Calculated properties

In the lab, Na2SiO3 (Cmc21) shows a density of 2.61 g/cm³ (orthorhombic, 293 K). Na$_{2}$SiO$_{3}$ [Cmc2$_{1}$] was studied in r²SCAN, where its ρ equals 2.67 g cm⁻³, its energy above the convex hull of competing phases equals -47 meV per atom and its cohesive energy E$_{c}$ equals 5.11 eV per atom.

When CdS (F-43m) is measured, the volume is 24.81 Å³/atom (diffraction). Within HSE06+D3, rock-salt CdS is found to have a volume per atom of 19.4 A^3/atom.